Calculated properties

BEEF-vdW run on D03 Fe3Ge, +1.2% uniaxial strain along [111] finished: net magnetic moment = 1.50 μB/atom; vs experimental value: unstrained Fe3Ge (Fm-3m): saturation moment per atom = 1.323 μB (saturation magnetisation)
WC run on TaPd2Ni (space group P4/mmm), -2.4% biaxial strain in the (001) plane finished: net magnetic moment = 0.00 μB/atom
PBEsol run on Sr2TiRuO6 (space group I4/m, #87) finished: net magnetic moment = 0.20 μB/atom
PBEsol+U run on CoSnCl5F (space group P1, #1), at 2 GPa finished: net magnetic moment = 0.38 μB/atom
PBEsol run on EuAgSeF (space group P4/nmm, #129) finished: net magnetic moment = 1.74 μB/atom
r2SCAN run on TiVNb2O8 (space group Immm, #71) finished: net magnetic moment = 0.24 μB/atom
LDA run on InGaAlVAs4 (space group Pm, #6), +1.6% uniaxial strain along [100] finished: net magnetic moment = 0.25 μB/atom
r2SCAN run on MnRu2Ga (space group R-3m, #166) finished: net magnetic moment = 0.00 μB/atom
PBEsol run on CrAl2ScN (space group P4/mmm, #123), on the lattice of CrFe2ScN finished: net magnetic moment = 0.00 μB/atom
PBEsol run on MnPt2 (space group Immm, #71) (remark: not the ground state) finished: net magnetic moment = 1.12 μB/atom
HSE06 run on LiRuCl6 (space group P-1, #2) finished: net magnetic moment = 0.00 μB/atom
r2SCAN run on RhPtNi2Cu4 (space group Fmm2, #42) finished: net magnetic moment = 0.29 μB/atom